AgHg2O2(NO3) (Pnma): calculated and measured properties

Volume: calculated: r2SCAN+rVV10 14.01 Å³/atom; r2SCAN+D4 14.28 Å³/atom | lab: 14.63 Å³/atom (diffraction)